First-principles data

* Sn2InCu3Ag2 in Pm: r2SCAN minimum first-shell coordination distance d_min of In 2.746 angstrom, d_max from In to its first coordination shell 2.916 angstrom
* 21R-silicon carbide, -0.8% biaxial strain in the (0001) plane: PBE volume per atom 10 Å3/atom; vs expt.: unstrained SiC (P3m1): volume = 10.34 Å³/atom (diffraction)